Simulation summary

DFT-PBEsol run on Ba₂NiWO₆ (space group Fm3̄m, cubic) finished: largest spin moment on one atom = 1.582 μB [measured: ordered moment 2.3 μB (perovskite, for Ni, neutron diffraction)]
DFT-r2SCAN run on MgLi₂ (space group Fd3̄m, cubic), -1% isotropic strain within the (001) plane (remark: without LO-TO splitting) finished: top optical phonon = 507 cm⁻¹
DFT-PBE run on YInGeSiO7 (space group P1), +2% biaxial strain in the (001) plane finished: longest distance from Ge to its first shell of neighbours = 1.776 Å, strain normal to the (001) plane = -1.821 %
DFT-r2SCAN run on Pt₂Al₃ (space group P3̄m1, trigonal) finished: volume = 15.9 Å³ per atom
HSE06@PBE run on HfS₂ (space group P2₁/c, monoclinic) finished: calculated band gap = 1.85 eV [measured: HfS2 (P-3m1): band gap 2.0 eV (indirect)]
DFT-r2SCAN run on Hf₂Zr₂S₃Se₅ (space group P3m1, trigonal), +2% isotropic strain within the (0001) plane finished: hole mass (harmonic mean over directions) = 0.536 m_e
DFT-PBE run on Ga₂CS (space group R3m, rhombohedral), uniaxial [0001] strain of +2% (remark: without LO-TO splitting) finished: top optical phonon = 584 cm⁻¹
DFT-PBE run on TaCd3 (space group Pm-3m) finished: energy of formation = 0.30 eV per atom
DFT-PBEsol run on 21R-SiC (space group R3m), +1.6% biaxial strain in the (0001) plane finished: hole mass (harmonic mean over directions) = 0.503 m_e, energy relative to the unstrained cell = 9.424 meV/atom, mean in-plane stress, positive in tension = 8.912 GPa [measured: unstrained SiC (alpha, wurtzite, P63mc): hole mass 1 m_e (300 K)]
DFT-PBE run on Co2Ni2PtSi3 (space group Pm), on the lattice of Co2Ni2GeSi3 finished: density of states within about 0.2 eV of the Fermi level = 0.842 states/eV per atom, spin polarisation near the Fermi level = -7.97 %, largest spin moment on one atom = 0.437 μB
DFT-PBEsol run on VSnS₄, two-dimensional structure, uniaxial strain ε_yy = -1%, y in-plane and ⊥ shortest lattice vector finished: work function = 5.91 eV
PBE+D3(BJ) run on HfGeTe4 (space group Cmc21) finished: longest distance from Hf to its first shell of neighbours = 3.010 Å
DFT-PBE run on SiO₂ (space group P3₂21, trigonal), under an applied pressure of 9 GPa finished: volume = 11.2 Å³ per atom [measured: SiO2 (P3121) at ambient pressure: volume 12.62 Å³/atom (diffraction)]
PET-MAD-S 1.6 (machine-learned potential) run on Pt₂CuAl (space group P4/mmm, tetragonal), +0.5% isotropic strain within the (100) plane finished: energy relative to the unstrained cell = 0.584 meV/atom, mean in-plane stress, positive in tension = 1.339 GPa
DFT-PBEsol run on ScInGa₂Se₆ (space group R3, rhombohedral) finished: volume = 22.9 Å³ per atom
MACE-MPA-0 (machine-learned potential) run on PtPd₂NiSi₄ (space group Pm, monoclinic), +1% isotropic strain within the (001) plane finished: volume = 14.4 Å³ per atom